Gd2WO6 (P2_12_12_1, orthorhombic), C(i) defect | DFT (r2SCAN) | binding energy of a single interstitial C atom -4.01 eV | volume change on inserting one C atom 12.5 Å^3 | ΔM_tot of the cell on adding one C atom 0.00 μ_B
Hf2SnN MAX phase (P6_3/mmc, hexagonal) | DFT (PBEsol) | compression modulus 163 GPa
Mn3Fe8Si5 (Pm-3m, cubic) | DFT (r2SCAN) | net spin moment 0.00 Bohr magnetons per atom
InSbSe (P2_1/m, monoclinic) | r²SCAN+rVV10 | calculated density 5.70 g/cm^3 | cohesive energy E_c 3.12 eV/atom
ZrGa3 (I4/mmm), (100) surface | DFT (r2SCAN) | surface formation energy 1.44 J m⁻²
(101) Y2ScN3 surface (C2/c, monoclinic) | HSE06, as a correction to r²SCAN | HSE06 ionisation potential (IP) for the lowest-energy facet 3.74 eV | electron affinity χ calculated with HSE06 2.74 eV
ordered Sc0.5Al0.5N (Pna2_1, orthorhombic) | HSE06 with spin-orbit coupling where it matters, over all directions | average electron effective mass 1.33 m_0
LuVO4 (lutetium vanadate) (Cmcm, orthorhombic) | hybrid DFT (HSE06) | calculated direct band gap 4.86 eV; vs experimental value: LuVO4 (I41/amd): band gap = 3.76 eV (optical absorption)
TlAgTe (Pnma, orthorhombic) | DFT (r2SCAN) | calculated band gap 0.88 eV
Hf2Zn (I4/mmm), (107) surface | DFT (r2SCAN) | vacuum work function 3.94 eV
Sr2F5 (R-3m, rhombohedral) | hybrid DFT (HSE06) | calculated band gap 3.51 eV
CaNb2O6 (calcium metaniobate) (Pnma, orthorhombic) | hybrid DFT (HSE06) | calculated band gap 4.65 eV
(001) Nb7B4C4 surface (Immm, orthorhombic) | BEEF-vdW, on RPBE's structures | BEEF-vdW hydrogen adsorption energy E_ads 0.41 eV | E_ads of OH (BEEF-vdW) -0.56 eV | hydrogen adsorption energy minus OH adsorption energy calculated with the BEEF-vdW functional 0.97 eV
(110) TlI7 surface (P-1, triclinic) | r²SCAN+rVV10 | electron affinity (semilocal DFT) 5.07 eV | semilocal IP 6.13 eV
CaCuAs (P63/mmc) | DFT (r2SCAN) | atomic volume 19.8 Å^3/atom
Mn2VAl (Fm-3m, cubic) | DFT (r2SCAN) | elongation of the Wulff shape 1 | equilibrium morphology flatness 1 | largest {hkl} Wulff area fraction 53 % | Wulff-averaged surface energy 1.98 J m⁻² | formation energy of a 5 nm nanoparticle -0.145 eV/atom | sphericity (Wulff construction) 0.96
Na3PdAs3 (Pnma, orthorhombic) | DFT (r2SCAN) | compression modulus 30 GPa
Zn2Sn2SbP3 (C2, monoclinic) | DFT (r2SCAN) | atomic volume 24.6 Å^3/atom
Ti6Fe7Al16 (Fm-3m, cubic), V(Ti) (q = 0) defect | DFT (r2SCAN) | ΔM_tot per vacancy -3.72 μ_B
GaS2 (C2/m, monoclinic) | r²SCAN+rVV10 | modulus of rigidity 24 GPa | Young's modulus (Y) 60 GPa
beta-zirconium chloronitride | hybrid DFT (HSE06) | calculated band gap 2.73 eV; vs experimental value: band gap = 2.5 eV
Bi2O2S (bismuth oxysulphide) (Pnnm, orthorhombic), P(i) defect | the study of a defect (r²SCAN, against HSE06's band edges) | energy of formation of the defect with the Fermi energy at the gap centre, in the growth limit that favours it 1.86 eV | interstitial E_f at E_F = E_g/2 (elemental chemical potential) -1.70 eV
Mg2CdTe3 (P3m1, trigonal) | r²SCAN+rVV10 | calculated density 4.45 g/cm^3 | energy above the convex hull of competing phases 2 meV per atom | cohesive energy E_c 2.94 eV/atom
ordered Cd0.75Zn0.25Te (I-42m, tetragonal) | a search for surface states (r²SCAN) | calculated intrusion of empty surface bands into the bulk gap 0.00 eV | calculated band gap narrowing due to occupied surface states 0.00 eV | calculated combined extension of occupied and unoccupied surface states into the gap 0.00 eV